Computed values

Cd5ZnS2Te4 (space group P3m1)
functional: PET-OMAD-S (machine-learned potential)
single-crystal elastic constant C44: 13.01 GPa
ν (Hill average): 0.347
speed of sound (longitudinal, polycrystalline): 3.456 km/s
transverse acoustic velocity v_T in polycrystalline form: 1.672 km/s
elastic Debye temperature θ_D: 180.4 K

TaNbAl6 (space group P4/mmm)
functional: HSE
enthalpy of formation: 0.1 eV per atom

In3GaP3Sb (space group Pmm2)
functional: vdW-DF-C09
remark: doubtful: it includes the strain energy of another functional's geometry
enthalpy of formation: -0.1 eV per atom

HfFe5 (space group F-43m), +3.6% uniaxial strain along [110], other dimensions held
functional: r²SCAN
average nearest-neighbour interatomic distance: 2.558 angstrom
minimum first-shell distance around Fe: 2.417 angstrom
largest Fe–ligand distance in the first coordination shell: 3.025 angstrom

Sr3Ti2SnO9 (space group P-3m1), -3.6% uniaxial strain along [11-20], other dimensions held
functional: GGA-PBEsol
energy relative to the unstrained structure: 16.75 meV per atom
axial stress under uniaxial loading (tensile positive): -12.56 GPa

CdZnS2 (space group P-4m2), -0.8% uniaxial strain along [001]
functional: PET-OMat-S (machine-learned potential)
cell volume per atom: 23 Å^3/atom

CuAu-type copper indium sulfide
functional: DFT-LDA
single-crystal elastic constant C33: 105.8 GPa
single-crystal elastic constant C44: 38.97 GPa
ν (Hill average): 0.341
speed of sound (longitudinal, polycrystalline): 4.936 km/s
transverse acoustic velocity v_T in polycrystalline form: 2.423 km/s
elastic Debye temperature θ_D: 296.5 K
measured: CuInS2 (I-42d): Debye temperature 273 K (calorimetric, low-temperature heat capacity)

MgPb2I6 (space group C2/m), -3% uniaxial strain along [010]
functional: HSE12s
theoretical min. direct gap: 3.283 eV

CuAu2PdIn (space group P3m1)
functional: SevenNet-0 (machine-learned potential)
cell volume per atom: 19 Å^3/atom

pyrite-type nickel disulfide (space group Pa-3)
functional: DFT-LDA
N(E) within ~0.4 eV of E_F: 0.685 states/eV per atom

HfCo3Zn2 (space group P4/mmm), on the lattice of VCo3Zn2
functional: PET-OMat-S (machine-learned potential)
lowest zone-center optical phonon frequency (negative if imaginary): 111.2 cm-1

ScZrO (space group P4/nmm)
functional: vdW-DF3-opt2
cell volume per atom: 15 Å^3/atom

Ac2O3 (actinium oxide) (space group P-3m1)
functional: r²SCAN
static dielectric constant: 24

ScTlGeCl6 (space group P312)
functional: GLLB-SC
reciprocal of the direction-averaged inverse hole effective mass: 2.546 mₑ

Ag10InSn (space group C2/m), +3% biaxial strain in the (001) plane
functional: DFT-LDA
theoretical electronic band gap: 0.0 eV

CaPbWO6 (space group P312)
functional: GGA-PBEsol
enthalpy of formation: -2.0 eV per atom

TaS2 (tantalum disulfide) (space group R-3m)
functional: vdW-DF
lowest zone-center optical phonon frequency (negative if imaginary): 190.8 cm-1

CrCoPt2 (space group P4/mmm)
functional: r²SCAN
magnetic moment per atom: 1.4 μB per atom

alpha-rhombohedral boron, +1.5% uniaxial strain along [11-20]
functional: GGA-PBEsol
static dielectric constant: 10
measured: unstrained B (phase not stated): static permittivity 12 (at radio frequencies, approximate)

Ca4S3Se (space group P4/mmm), at 0.5 GPa
functional: GGA-PBEsol
lowest zone-center optical phonon frequency (negative if imaginary): 73.32 cm-1
mean high-frequency relative permittivity: 5.395
zero-frequency electronic refractive index (directional average): 2.323
Δn (n_e − n_o): -0.004

Ta2TiCo9 (space group P-3m1), +3% biaxial strain in the (0001) plane
functional: r²SCAN
cell volume per atom: 12 Å^3/atom

CaLa2SiN (space group P4/mmm)
functional: PET-MAD-S 1.6 (machine-learned potential)
single-crystal elastic constant C44: 49.11 GPa
ν (Hill average): 0.239
speed of sound (longitudinal, polycrystalline): 5.193 km/s
transverse acoustic velocity v_T in polycrystalline form: 3.042 km/s
elastic Debye temperature θ_D: 348.0 K

In4NSb3 (space group P3m1)
functional: SevenNet-0 (machine-learned potential)
enthalpy of formation: 0.2 eV per atom

TiMoCo2 (space group Cmmm)
functional: MACE-MPA-0 (machine-learned potential)
cell volume per atom: 13 Å^3/atom

Si4Ge3Sn (space group P3m1)
functional: r²SCAN
enthalpy of formation: 0.1 eV per atom

LaScCu2 (space group P4/mmm), on the lattice of LaScZn2
functional: r²SCAN
average nearest-neighbour interatomic distance: 2.930 angstrom
average nearest-neighbor distance at the 13-coordinate Cu site: 3.185 angstrom

Sc3InAlN5 (space group I4mm)
functional: r²SCAN
lowest zone-center optical phonon frequency (negative if imaginary): -143.0 cm-1

BaSnF6 (barium hexafluorostannate) (space group R-3)
functional: r²SCAN
a: 7.408 angstrom
lattice parameter c: 7.383 angstrom
ρ_calc: 5.254 g/cc
average nearest-neighbour interatomic distance: 2.077 angstrom
measured: a = 7.428, c = 7.418 Å (single crystal, single-crystal X-ray diffraction)

Cd3Zn3S2Se4 (space group P3m1)
functional: MS-B86bl
reciprocal of the direction-averaged inverse hole effective mass: 0.354 mₑ

CsRbLi4P2 (space group Pmm2)
functional: GGA-PBEsol
enthalpy of formation: -0.5 eV per atom

Zr3WSSe7 (space group Pm), on the lattice of Mo3WSSe7
functional: r2SCAN+rVV10
N(E) within ~0.4 eV of E_F: 0.444 states/eV per atom

HfPdAgAl (space group F-43m), at 5 GPa
functional: r²SCAN
theoretical electronic band gap: 0.0 eV